Simulation summary

Crystal, Space group, Case, expt., Functional, Remark, Result
Ga3As2Sb, P3m1, -, -, PBEsol, "doubtful: the k-mesh, or the interpolation on it, may be too coarse", arithmetic mean of the Voigt and Reuss shear moduli 31.87 GPa; Young's modulus E in the Hill approximation 81.55 GPa; c11 104.5 GPa; c12 48.43 GPa; ν (Hill average) 0.279; Vickers hardness predicted by an empirical model 4.812 GPa
SbAlSe2Te, R3m, on the lattice of SbScSe2Te, -, PBE+D3(BJ), -, arithmetic mean of the Voigt and Reuss shear moduli 11.41 GPa; Young's modulus E in the Hill approximation 30.11 GPa; c11 66.09 GPa; c12 38.28 GPa; c13 12.09 GPa
InS, P63/mmc, on the lattice of InSe, -, PET-OMat-S+D3(BJ) (machine-learned potential), -, arithmetic mean of the Voigt and Reuss shear moduli 10.73 GPa; Young's modulus E in the Hill approximation 25.01 GPa; c11 52.97 GPa; c12 12.32 GPa; c13 3.78 GPa; c33 8.47 GPa
In2AlAs3, P3m1, -, -, r2SCAN, -, arithmetic mean of the Voigt and Reuss shear moduli 33.39 GPa; Young's modulus E in the Hill approximation 85.26 GPa; c11 114.2 GPa; c12 41.24 GPa; c13 34.26 GPa
SnGe, P63mc, -, -, PET-OMat-S (machine-learned potential), -, arithmetic mean of the Voigt and Reuss shear moduli 26.82 GPa; Young's modulus E in the Hill approximation 67.04 GPa; energy relative to the P3m1 phase -35.98 meV per atom; ν (Hill average) 0.250; Vickers hardness predicted by an empirical model 4.050 GPa; longitudinal acoustic velocity (polycrystalline average) 3.900 km s⁻¹
germanium dioxide, R32, -, "GeO2 (amorphous): Young's modulus = 43 GPa; GeO2 (amorphous, vitreous): shear modulus = 18.1 GPa (298 K)", PBE, -, arithmetic mean of the Voigt and Reuss shear moduli 13.23 GPa; Young's modulus E in the Hill approximation 35.88 GPa; c11 47.22 GPa; c12 22.29 GPa; c13 38.32 GPa
As3InS3Se3, R3m, -, -, PET-OMAD-S+D3(BJ) (machine-learned potential), -, arithmetic mean of the Voigt and Reuss shear moduli 26.68 GPa; Young's modulus E in the Hill approximation 68.19 GPa; c11 104.5 GPa; c12 41.04 GPa; c13 31.55 GPa; c33 61.88 GPa
CuAu-ordered InGaP2, -, -, -, LDA, -, arithmetic mean of the Voigt and Reuss shear moduli 41.94 GPa; Young's modulus E in the Hill approximation 107.4 GPa; c11 144.9 GPa; c12 35.53 GPa; c13 62.57 GPa
Mn2GaAlGe2, P4mm, -, -, MACE-MPA-0 (machine-learned potential), -, arithmetic mean of the Voigt and Reuss shear moduli 52.26 GPa; Young's modulus E in the Hill approximation 133.5 GPa; c11 156.0 GPa; c12 49.12 GPa; c13 70.14 GPa; c33 233.9 GPa
rock-salt aluminum nitride, -, -, "AlN (P63mc): shear modulus = 128 GPa (isotropic average), Poisson's ratio = 0.25 (ceramic, 298 K), longitudinal speed of sound = 11350 m/s, transverse speed of sound = 6.4 km/s (from the single-crystal elastic constants); AlN (hexagonal, P63mc): Young's modulus = 310 GPa", MEAM (force field), -, "arithmetic mean of the Voigt and Reuss shear moduli 214.8 GPa; Young's modulus E in the Hill approximation 511.8 GPa; ΔE relative to the WZ phase 66.22 meV per atom; ν (Hill average) 0.191; longitudinal acoustic velocity (polycrystalline average) 11.90 km s⁻¹; speed of sound (shear waves, polycrystal) 7.350 km s⁻¹"
CaZnO2, R-3m, -, -, MACE-MPA-0 (machine-learned potential), -, arithmetic mean of the Voigt and Reuss shear moduli 41.00 GPa; Young's modulus E in the Hill approximation 111.7 GPa; c11 208.3 GPa; c12 112.6 GPa; c13 79.93 GPa; c33 251.0 GPa
ZrHfN2, P4/mmm, -, -, MACE-MPA-0 (machine-learned potential), -, arithmetic mean of the Voigt and Reuss shear moduli 124.4 GPa; Young's modulus E in the Hill approximation 322.9 GPa; c11 418.9 GPa; c12 224.9 GPa; c13 151.0 GPa; c33 507.9 GPa
Al6PAs5, P3m1, -, -, PET-OMAD-S (machine-learned potential), -, arithmetic mean of the Voigt and Reuss shear moduli 37.13 GPa; Young's modulus E in the Hill approximation 94.62 GPa; c11 126.9 GPa; c12 45.42 GPa; c13 36.95 GPa; c33 135.8 GPa
Lu2CoZn4Pb4, Pmm2, -, -, SevenNet-l3i5 (machine-learned potential), -, arithmetic mean of the Voigt and Reuss shear moduli 17.43 GPa; Young's modulus E in the Hill approximation 47.67 GPa
cesium aluminate, Fd-3m, -, -, WC, -, arithmetic mean of the Voigt and Reuss shear moduli 46.22 GPa; Young's modulus E in the Hill approximation 119.9 GPa; c11 126.9 GPa; c12 84.03 GPa; c44 76.85 GPa
copper indium telluride, P3m1, -, "CuInTe2 (chalcopyrite, I-42d): Young's modulus = 64 GPa (ultrasound)", PBEsol, -, arithmetic mean of the Voigt and Reuss shear moduli 15.02 GPa; Young's modulus E in the Hill approximation 40.66 GPa; c11 68.15 GPa; c12 39.80 GPa; c13 27.45 GPa; c33 92.14 GPa
InGa3AlSb5, Imm2, -, -, MACE-MPA-0 (machine-learned potential), -, "arithmetic mean of the Voigt and Reuss shear moduli 23.77 GPa; Young's modulus E in the Hill approximation 61.20 GPa; ν (Hill average) 0.287; Vickers hardness predicted by an empirical model 3.590 GPa; longitudinal acoustic velocity (polycrystalline average) 3.934 km s⁻¹; speed of sound (shear waves, polycrystal) 2.150 km s⁻¹"
Si8C3Ge5, Cm, -, -, PET-OMat-S (machine-learned potential), -, arithmetic mean of the Voigt and Reuss shear moduli 56.39 GPa; Young's modulus E in the Hill approximation 140.0 GPa
PtPdNi2, P4mm, -, -, EAM (force field), -, arithmetic mean of the Voigt and Reuss shear moduli 57.56 GPa; Young's modulus E in the Hill approximation 156.8 GPa; c11 286.3 GPa; c12 132.0 GPa; c13 169.2 GPa; c33 206.1 GPa
Pt4Ni2Ge3, Amm2, -, -, PET-OMat-S (machine-learned potential), -, arithmetic mean of the Voigt and Reuss shear moduli 37.97 GPa; Young's modulus E in the Hill approximation 106.1 GPa
MgCoO2, P3m1, -, -, PET-OMat-S (machine-learned potential), -, arithmetic mean of the Voigt and Reuss shear moduli 34.21 GPa; Young's modulus E in the Hill approximation 93.76 GPa; c11 178.9 GPa; c12 111.8 GPa; c13 91.24 GPa; c33 148.6 GPa
Y2AlN3, I4/mmm, -, -, PBEsol, -, arithmetic mean of the Voigt and Reuss shear moduli 120.3 GPa; Young's modulus E in the Hill approximation 290.9 GPa; c11 326.8 GPa; c12 66.20 GPa; c13 97.70 GPa
Mg3ZnO4, Pm-3m, -, -, rigid-ion Morse (force field), -, arithmetic mean of the Voigt and Reuss shear moduli 103.5 GPa; Young's modulus E in the Hill approximation 258.8 GPa; energy relative to the C2/m phase 1.40 meV per atom
HgZnSnS4, I-4, -, -, PET-OMat-S (machine-learned potential), -, arithmetic mean of the Voigt and Reuss shear moduli 16.37 GPa; Young's modulus E in the Hill approximation 41.44 GPa; c11 40.72 GPa; c12 19.89 GPa; c13 25.09 GPa; c33 46.02 GPa